First-principles data

Compound; Symmetry; System; observed; Theory; Calculated minimum direct band gap [eV]
SnGe₂N₄; #74; +1.5% (010) biaxial strain, out-of-plane dimension fixed; -; DFT-PBEsol; 0.542
Zn7S2Se3Te2; R3m; -; -; DFT-HSE06; 1.335
Ga6SbAs5; Cm; -; -; TASK; 0.978
rutile-type ZrO₂; #136; (001)-plane biaxial strain: +3%; unstrained ZrO2 (monoclinic, P21/c): smallest direct gap 5.3 eV (electron energy loss spectroscopy); DFT-HSE06; 5.079
AgNO₃; #167; sheared by +4.5% between the [0001] and [112̄0] axes; -; DFT-PBEsol; 1.678
NaTlSe₂; #166; same cell size and shape as NaTlS₂; -; DFT-HSE06; 0.981
KTlS3; Cmc21; -; -; DFT-r2SCAN; 1.212
Mg₃Hf₂TiIr₃Ga₃; #44; (001)-plane biaxial strain: +3.6%; -; DFT-HSE06; 1.602